Compound & Space group & Case & Theory & Remark & Volume [Å³/atom] & experiment \\
\hline
YGaH6 & Fm-3m & - & revPBE0 & - & 14.4 & - \\
Lu2S3 & Pnma & +1% uniaxial strain along [001] & r²SCAN & - & 20.5 & - \\
Au$_2$ZrSc$_3$ & No. 123 & - & SOGGA11 & - & 21.4 & - \\
Ti2Pd3NiGe3 & Amm2 & - & SevenNet-l3i5 (machine-learned potential) & - & 15.4 & - \\
Ga$_3$Ir$_2$Mg$_2$ & No. 12 & (001)-plane biaxial strain: -2.4% & r²SCAN & - & 16.5 & - \\
C$_{12}$H$_{16}$Cl$_2$CuN$_4$O$_8$ & No. 2 & - & LDA & doubtful & 8.7 & volume = 9.97 Å³/atom (293 K, diffraction) \\
MoTi$_2$Ge$_2$Si$_4$ & No. 21 & (100)-plane biaxial strain: +1.5% & PBEsol & - & 14.5 & - \\
Zn$_2$Ni$_2$PtIrTi$_2$ & No. 115 & - & r²SCAN & - & 13.5 & - \\
TiIr & P4/mmm & -2.4% uniaxial strain along [001] & WC & - & 14.6 & unstrained TiIr (P4/mmm): volume = 15.21 Å³/atom (diffraction) \\
FeCo & No. 67 & - & MACE-MPA-0 (machine-learned potential) & - & 11.6 & FeCo (Pm-3m): volume = 11.66 Å³/atom (diffraction) \\
Ta3Nb7 & C2/m & +1% biaxial strain in the (010) plane & PET-MAD-S 1.6 (machine-learned potential) & - & 18.3 & - \\
C$_7$H$_5$F$_2$NO & No. 4 & P = 4 GPa & r2SCAN+D3(BJ)-ATM & - & 8.3 & C7H5F2NO (P21) at ambient pressure: volume = 10.34 Å³/atom (123 K, diffraction) \\
Ga$_3$Ni$_2$Ti$_3$ & No. 189 & - & MACE-MPA-0 (machine-learned potential) & - & 14.6 & - \\
AgAu$_6$Ta & No. 12 & - & optPBE-vdW & - & 18.0 & - \\
P3-type VNaS$_2$ & - & - & SevenNet-0 (machine-learned potential) & not the ground state & 18.3 & volume = 16.98 Å³/atom (diffraction) \\
PdTiSi & No. 62 & - & HSE06 & - & 14.6 & - \\
Cu$_7$Ni$_3$ & No. 12 & (010)-plane biaxial strain: +1% & EAM (force field) & - & 11.8 & - \\
Ni$_3$Sb$_2$ & No. 72 & (001)-plane biaxial strain: -1% & PBEsol & - & 15.2 & - \\
Ru3Ga & Pm-3m & - & SevenNet-0 (machine-learned potential) & - & 14.0 & - \\
RuCo3Ag & R3m & at 8 GPa & r²SCAN & - & 12.4 & - \\
In$_8$Al$_2$As$_8$BiSb & No. 6 & - & PET-MAD-S 1.6 (machine-learned potential) & - & 28.9 & - \\
CoMoTaTi & No. 216 & - & r²SCAN & - & 14.8 & - \\
RbLiGeF6 & P312 & - & PBE0 & - & 15.7 & - \\
Cd$_4$Te$_3$S & No. 38 & - & HSE06 & doubtful: two programs disagree under PBEsol & 34.4 & - \\